Cr<sub>11</sub>Si<sub>24</sub>S in F222 by r²SCANh → calculated electronic band gap 0.67 eV
Sn<sub>8</sub>SrBa<sub>15</sub>Te<sub>24</sub> in P1 by HSEsol → calculated electronic band gap 2.12 eV
Pb8Ti7SnO24 in Pm-3m by HSE → calculated electronic band gap 2.83 eV
ZrTiO<sub>4</sub> (zirconium titanate) in P2<sub>1</sub>2<sub>1</sub>2 by HSE → calculated electronic band gap 4.35 eV [lab value: ZrTiO4 (alloy, Pbcn): band gap 3.65 eV (diffuse reflectance at room temperature)]